First-principles data

Q: What does PBEsol+DMFT give for Co4HfV3 (space group #229)?
A: The calculated E_g is 0.0 eV.

Q: What does DFT (r2SCAN) give for Ag2GaBO4 (space group #82) (+1.5% biaxial strain in the (001) plane)?
A: The calculated E_g is 0.9 eV.

Q: What does DFT-PBEsol give for Ca2InSbO6 (space group #12)?
A: The calculated E_g is 2.2 eV.
As measured, Ca2InSbO6 (P21/c) has a band gap of 4.5 eV (powder, diffuse reflectance).

Task: estimate the DFT-PBEsol result for wurtzite-derived beryllium silicon nitride (-1.6% biaxial strain in the (001) plane).
Answer: calculated E_g 4.8 eV

Task: estimate the AM05 result for MgCdTeS (space group #8).
Answer: calculated E_g 1.2 eV

Q: What does DFT (LDA) give for V2AuC (space group #160)?
A: The calculated E_g is 0.0 eV.

Q: What does hybrid DFT (HSE06) give for Pb2CaS3 (space group #164)?
A: The calculated E_g is 1.7 eV.

Task: estimate the DFT-PBEsol result for Al7N4Sb3 (space group #160).
Answer: calculated E_g 0.0 eV

Q: What does hybrid DFT (HSE06) give for HfTi2O6 (space group #5)?
A: The calculated E_g is 4.2 eV.

Q: What does r²SCANh give for Ga2Al2P3As (space group #156)?
A: The calculated E_g is 2.0 eV.

Task: estimate the hybrid DFT (HSE06) result for Ti2HfC3 (space group #71).
Answer: calculated E_g 0.0 eV

Q: What does DFT (r2SCAN) give for LuZrF6 (space group #225)?
A: The calculated E_g is 0.0 eV.

Q: What does hybrid DFT (HSE06) give for BaY2ZnSe5 (space group #140)?
A: The calculated E_g is 1.4 eV.

Task: estimate the DD-r²SCANH result for solid hydrogen peroxide (HO) (+0.8% biaxial strain in the (110) plane).
Answer: calculated E_g 10.5 eV

Q: What does HSE12s+SOC give for W2N (space group P63/mmc)?
A: The calculated E_g is 0.0 eV.

Task: estimate the hybrid DFT (HSE06) result for WPtNi2 (space group I-4m2).
Answer: calculated E_g 0.0 eV